C17H15NO4 (P1) (+1% biaxial strain in the (001) plane) was studied in r²SCAN+D3(BJ) (remark: doubtful), where its hole eff. mass (directional harmonic avg.) equals 6.075 mₑ.
Al1 Li1 O2 (P63/mmc) was studied in PBEsol, where its effective mass of electrons equals 0.46 mₑ.
BaCoF6 (R-3m) was studied in PET-OMat-S (machine-learned potential), where its V/N equals 14 A^3/atom.
Within GW (G₀W₀@PBEsol), As1 Na3 S4 (I-42m) (on the lattice of Ag3AsS4) is found to have a theoretical smallest direct gap of 4.421 eV.
Within r²SCAN+SOC, ordered LaHg3Si0.5Ge0.5 (Amm2) (on the lattice of La2Zn6SiGe) is found to have a density of states within about 0.2 eV of the Fermi energy of 0.220 states/eV per atom.
Within r2SCAN, Nb (Im-3m) (+1.8% shear strain between [110] and [001]) is found to have an average nearest-neighbor distance ⟨d_NN⟩ of 2.837 Å, a smallest first-neighbour distance of niobium of 2.837 Å and a longest Nb–neighbour distance in the first coordination sphere of 2.886 Å.
V5MnSi2 (P-4m2) (+1.5% uniaxial strain along [001], other dimensions held) was studied in PBEsol, where its density of states within about 0.2 eV of the Fermi energy equals 0.706 states/eV per atom, its strain energy per atom equals 3.734 meV/atom and its uniaxial tensile stress (negative in compression) equals 6.518 GPa.
Within PBEsol, ordered Ag2FeSnSe3.5S0.5 (Pm) (at 4 GPa) (remark: doubtful: this method may have relaxed the cell to another structure than the given one) is found to have a V/N of 22 A^3/atom.
Br1 C3 N1 (P21/m) (at 4 GPa) was studied in PBEsol+D3, where its V/N equals 14 A^3/atom.
Co1 Ni1 (R-3m) was studied in SCAN (remark: doubtful: it includes the strain energy of another functional's geometry), where its total energy with respect to the P4/nmm structure equals 18.61 meV/atom.
Al2 O6 Te1 (P-31m) (-3% biaxial strain in the (11-20) plane) was studied in PBEsol, where its effective mass of electrons equals 0.35 mₑ.
Within WC, In7 Mg1 (Fm-3m) is found to have a theoretical bandgap of 0.0 eV.
Within r2SCAN, Ca1 Mo1 Se4 (I41/a) is found to have a theoretical smallest direct gap of 0.370 eV.
Within PET-MAD-S 1.6 (machine-learned potential), La2Rh2PdGe3 (Amm2) (remark: without LO-TO splitting) is found to have a maximum zone-center phonon frequency (no LO-TO splitting) of 231 cm^-1.
Ni5 Ti1 (Cmmm) (+0.75% biaxial strain in the (001) plane) was studied in LDA, where its density of states within about 0.2 eV of the Fermi energy equals 1.043 states/eV per atom.
Au2 Ga1 Mg2 (P4/mbm) was studied in r2SCAN, where its density equals 9.188 g/cc, its average nearest-neighbor distance ⟨d_NN⟩ equals 2.710 Å, its a-axis length equals 7.058 Å, its c equals 3.717 Å and its min. NN distance for Au equals 2.709 Å.
Within EV93, ordered Pb2CdTe0.5S0.5Se2 (C2) (-1.6% biaxial strain in the (100) plane) is found to have a theoretical bandgap of 0.5 eV.
Within PET-OMAD-S (machine-learned potential), ordered Hf0.5Ti0.5VGe (I4mm) is found to have a V/N of 15 A^3/atom.
Mn3Ir13 (Amm2) was studied in TM (remark: not the ground state), where its density of states within about 0.4 eV of the Fermi energy equals 0.949 states/eV per atom, its spin polarisation of the electronic states near the Fermi level equals 13.04 % and its largest single-site spin moment (m_max) equals 3.023 Bohr magnetons.
Within LDA, Ag1 Al5 Co4 (P4/mmm) is found to have a density of states within about 0.2 eV of the Fermi energy of 0.524 states/eV per atom and a largest single-site spin moment (m_max) of 0.000 Bohr magnetons.
Fe1 Ga2 Ti2 (P4/mbm) (-1.5% biaxial strain in the (001) plane) was studied in PBEsol, where its density of states within about 0.2 eV of the Fermi energy equals 0.606 states/eV per atom, its spin polarisation of the electronic states near the Fermi level equals -1.33 %, its largest single-site spin moment (m_max) equals 1.509 Bohr magnetons and its average in-plane stress (tensile positive) equals -3.873 GPa.
Within PBEsol, Ge1 Se2 (P41212) (+3% shear strain between [100] and [001]) is found to have a theoretical bandgap of 0.9 eV. In experiments on unstrained Ge1 Se2 (amorphous), the optical gap is 2.2 eV (optical absorption).
Within MACE-MPA-0 (machine-learned potential), Ge1 Mn2 Si1 Y1 (I4mm) is found to have a V/N of 16 A^3/atom.
Within r2SCAN, MnRu3Co (I4mm) (remark: not the ground state; doubtful) is found to have a magnetization M of 1.1 Bohr magnetons per atom.
Within r2SCAN, Au1 Ni5 (C2/m) (at 16 GPa) is found to have a magnetization M of 0.5 Bohr magnetons per atom.
Cl6 Hg1 Rb1 Tl1 (P312) was studied in r²SCAN+SOC, where its theoretical smallest direct gap equals 2.549 eV.
Nb2Au4Cd3 (P-3m1) was studied in LAK, where its density of states within about 0.2 eV of the Fermi energy equals 0.526 states/eV per atom.
Ga3 Hf1 Pd4 (R-3m) was studied in PET-OMAD-S (machine-learned potential), where its second-order elastic constant C44 equals 21.50 GPa, its Poisson's ratio (Voigt–Reuss–Hill average) equals 0.407, its longitudinal sound speed in the polycrystalline material equals 4.096 km s⁻¹, its polycrystalline shear wave velocity equals 1.624 km s⁻¹ and its Θ_D (elastic) equals 221.2 K.
CoZrNi2Si4 (Pmm2) was studied in PET-OMat-S (machine-learned potential) (remark: doubtful: it relaxed to a cell whose proportions differ from the given one's by over 8%), where its K_0 equals 155 GPa.
Cu3Au-type CrPt3 (-1.5% biaxial strain in the (110) plane) was studied in CHGNet 0.3.0 (machine-learned potential), where its V/N equals 15 A^3/atom. Experimentally, unstrained CrPt3 (Pm-3m) has a volume of 14.52 Å³/atom (diffraction).
Within r2SCAN, Co1 Mn3 Ni12 (P4/mmm) is found to have a formation energy per atom of -0.2 eV/atom.
Cs2KMoBrCl5 (I4mm) was studied in PBEsol, where its V/N equals 32 A^3/atom.